[r2SCAN meta-GGA] monoclinic Al2Si2O7 (C2/m, No. 12): volume = 10 Å³ per atom
[HSE12s] tetragonal SrIrCoB2 (I-4m2, No. 119): volume = 15 Å³ per atom
[BEEF-vdW] tetragonal Y2CuLiC (P4/mmm, No. 123): volume = 19 Å³ per atom
[r2SCAN meta-GGA] cubic IrRhZnAl (F-43m, No. 216), (110) biaxial strain, ε = -2.4%: volume = 13 Å³ per atom
[r2SCAN+D3(BJ)] Zr2SSeTe2 (P3m1), at 1.5 GPa: volume = 26 Å³ per atom
[DFT (PBEsol)] trigonal TaNb5S6 (P-31m, No. 162), (0001) biaxial strain, ε = +1%: volume = 15 Å³ per atom
[optB88-vdW] monoclinic MgSiO3 (C2/m, No. 12), (001) biaxial strain, ε = +1.6%: volume = 11 Å³ per atom; vs experiment: unstrained MgSiO3 (Pbca): volume 10.39 Å³/atom (diffraction)
[B3LYP] monoclinic Ba2Sr2AsSe2I (P2/m, No. 10): volume = 38 Å³ per atom
[HSE06 hybrid DFT] tetragonal Ca2CuAuO4 (P4/mmm, No. 123): volume = 14 Å³ per atom
[DFT (PBEsol)] orthorhombic Ag5Au (Pmmm, No. 47): volume = 17 Å³ per atom
[r2SCAN meta-GGA] tetragonal SrMgPd2Ga (I-4m2, No. 119): volume = 21 Å³ per atom
[r2SCAN+D3(BJ)] Na2PtI6 (R-3): volume = 35 Å³ per atom